When tetragonal BCaCu2Zn2 (#123) is calculated with PET-OMat-S (machine-learned potential) (remark: without LO-TO splitting), the highest zone-center phonon is 545 cm⁻¹. We ran PET-OMat-S (machine-learned potential) on Sn4GeTe5 (I4) (remark: doubtful: the cells may differ in a second way, such as a distortion that only some of them made, so their differences needn't come from the stated change; without LO-TO splitting) and found that its highest zone-center phonon is 135 cm⁻¹. When cubic AuNi (#221) is calculated with HSE06 (remark: without LO-TO splitting), the highest zone-center phonon is 205 cm⁻¹. We ran r2SCAN on cubic AlFeMnPt (#216) (remark: doubtful: the run may have ended in a false, metastable or unconverged electronic or spin state; without LO-TO splitting) and found that its highest zone-center phonon is 295 cm⁻¹. When tetragonal CaGd2InS (#123) is calculated with PBEsol (remark: not the ground state; without LO-TO splitting), the highest zone-center phonon is 424 cm⁻¹. When monoclinic B2Cl3I3 (#6) (under 4.5 GPa pressure) is calculated with r²SCAN+D3(BJ) (remark: without LO-TO splitting), the highest zone-center phonon is 916 cm⁻¹. When monoclinic Cd3Mg2Se3Te3Zn (#8) is calculated with r2SCAN (remark: without LO-TO splitting), the highest zone-center phonon is 242 cm⁻¹. We ran rVV10 on monoclinic AsCl4La4P (#12) (remark: without LO-TO splitting) and found that its highest zone-center phonon is 262 cm⁻¹. We ran MACE-MPA-0 (machine-learned potential) on rhombohedral Cd3S4SeZn2 (#160) (uniaxial [11-20] strain of -1.5%, laterally clamped) (remark: without LO-TO splitting) and found that its highest zone-center phonon is 312 cm⁻¹. Experimentally, MoSe2 (bilayer, P63/mmc) has a highest zone-centre phonon of 354 cm⁻¹ (few layers, 2 layers, 4 K, near-resonant Raman). We ran rVV10 on 3R-MoSe2 (R3m) (+1.5% uniaxial strain along [1-100]) (remark: without LO-TO splitting) and found that its highest zone-center phonon is 325 cm⁻¹. When tetragonal CFe2Ga2Y (#123) (biaxial ε∥ = +3%, (001) plane) is calculated with HSE06 (remark: without LO-TO splitting), the highest zone-center phonon is 456 cm⁻¹. When rhombohedral AsLi2Na (#160) is calculated with PBEsol (remark: without LO-TO splitting), the highest zone-center phonon is 441 cm⁻¹. When orthorhombic AgNb5 (#65) (fixed Nb5Cu cell) is calculated with HSE06 (remark: without LO-TO splitting), the highest zone-center phonon is 254 cm⁻¹. Experiment gives unstrained CuC2N3 (Cmcm) a highest zone-centre phonon of 2294 cm⁻¹ (powder, Raman and infrared spectroscopy). We ran r²SCAN+D3(BJ) on orthorhombic copper(I) dicyanamide (#63) (biaxial ε∥ = +2%, (001) plane) (remark: without LO-TO splitting) and found that its highest zone-center phonon is 2400 cm⁻¹. When trigonal Mo3N6VZr2 (#149) is calculated with PET-OMat-S (machine-learned potential) (remark: without LO-TO splitting), the highest zone-center phonon is 650 cm⁻¹. We ran PBEsol on tetragonal CdPt5Sb (#123) (remark: without LO-TO splitting) and found that its highest zone-center phonon is 206 cm⁻¹.